[PBEsol] orthorhombic PdGe, (010) surface plane, 7.1 Å film: work function = 4.58 eV
[PBE] sinoite (Si2N2O), Ga_{Si} center, 1 in 12 (remark: doubtful): total spin moment per cell = 0.193 Bohr magnetons, highest spin moment of any atom = 0.032 Bohr magnetons
[AM05] MgB2TiO6 (space group R-3, rhombohedral), In_{Mg} center, 1 in 4 (remark: doubtful: it includes the strain energy of another functional's geometry): substitution energy = 3.63 eV
[MACE-MPA-0 (machine-learned potential)] alpha-Fe: volume per atom = 11.9 Å3/atom [lab value: volume 11.76 Å³/atom (298 K, diffraction)]
[PBE] Heusler Ni2MnSn (space group Fm-3m): density of electronic states g(E) within roughly 0.2 eV on either side of the Fermi level = 0.648 states/eV per atom, ⟨vF⟩ = 4.501 10⁵ m/s, spin polarization near the Fermi level = -26.23 %, highest spin moment of any atom = 3.583 Bohr magnetons
[LDA] ZrHfS2Se2 (space group P3m1, trigonal), As_{S} center (next to 3 Hf), 1 in 8: theoretical energy separation between the highest filled and lowest empty states = 0.000 eV
[PBE] CuTi, (100) film, about 8 Å thick, with Al for the outermost Cu: density of electronic states g(E) within roughly 0.2 eV on either side of the Fermi level = 0.935 states/eV per atom
[LDA] ordered Hf0.5Zr0.5S2 (space group C2/m, monoclinic), sheet, 2 layers: conduction band minimum below the vacuum level = 5.59 eV